DFT results

formula; space group; case; observed; theory; remark; result
GaAlPSb; -; thin film exposing the (112̄0) face, ca. 8 Å thick, in the ordered crystal's own setting, outermost Sb sites occupied by Bi; -; GGA-PBE; -; "average nearest-neighbor distance 2.446 angstrom; thickness excluding van der Waals radii 7.557 angstrom; dNN between a substituted site and the rest of the film 2.707 angstrom"
Ba₂Sr₃Ta₂Nb₂O₁₅; No. 156; -; -; SevenNet-l3i5+D3(BJ) (machine-learned potential); doubtful: the cell and its end members may not have kept one structure; formation energy referenced to the P3̄m1 phases of Ba₅Ta₂Nb₂O₁₅ and Sr₅Ta₂Nb₂O₁₅ 5.413 meV atom⁻¹
Ga₂AlNP₂; No. 8; (010)-oriented surface, film thickness 7.3 Å; -; PBE0@PBE; -; calculated min. direct gap 3.297 eV
rutile SnO₂; -; (101)-oriented surface, film thickness 10.8 Å; SnO2 (rutile, P42/mnm): ionisation energy 8.5 eV; GGA-PBE; -; E_vac − E_VBM 7.24 eV
In3GaSe4; Pm; sheet, 1 layer; -; PBE+D3(BJ); doubtful; CBM depth below vacuum 4.27 eV
rutile HfO₂; No. 136; (001)-oriented surface, film thickness 9.6 Å; bulk HfO2 (amorphous): band gap 5.7 eV (electron energy loss spectroscopy); DFT-LDA; -; calculated energy gap 3.86 eV
Y₂TaNbO₈; No. 3; -; -; GGA-PBEsol; -; ΔEf -3.34 eV/atom
HfZrS₂Se₂; No. 8; 2D sheet, 1-layer; -; PBE+D3(BJ); doubtful; effective mass of electrons 0.36 m0